Simulation summary

compound, symmetry, system, observed, method, remark, computed electronic band gap [eV]
Bi3Te2Se, "P-3m1, #164", -, -, HSE06, "doubtful: the step to a band edge, which was taken from another method's bands, may not hold here", 0.00
Cs2O6IBr, Cm, -, -, GW (G₀W₀@PBE), -, 5.20
rutile zinc fluoride, "P42/mnm, #136", -3% [001] uniaxial strain, unstrained ZnF2 (P42/mnm): band gap = 7.0 eV, PBE, -, 3.57
CsBiF4, "R-3m, #166", at 3 GPa, -, PBEsol, -, 4.58
TlSe-type thallium indium diselenide, -, -, "band gap = 1.18 eV (300 K, optical absorption edge)", revTPSS, -, 0.75
wurtzite gallium nitride, -, (0001) plane strained biaxially by -1.5%, "unstrained GaN (2H, P63mc): band gap = 3.39 eV (300 K)", GW (G₀W₀@PBE), -, 3.23
Pd2HgAg, "C2/m, #12", (010) plane strained biaxially by +2%, -, PBE, -, 0.00
cubic perovskite potassium niobate, -, -2.4% [111] uniaxial strain, -, GW (G₀W₀@PBE), -, 2.36